DFT results

## orthorhombic CsVWO6 (space group Imma)
r²SCAN results
volume: 14.3 A^3/atom

## rhombohedral Ba2PtGa (space group R3m)
optB86b-vdW results
volume: 36.6 A^3/atom

## triclinic Ba3Sb2O6 (space group P-1)
r²SCAN results
volume: 20.4 A^3/atom
measured: volume 20.26 Å³/atom (diffraction)

## cubic Gd3InO (space group Pm-3m)
r2SCAN+rVV10 results
volume: 22.3 A^3/atom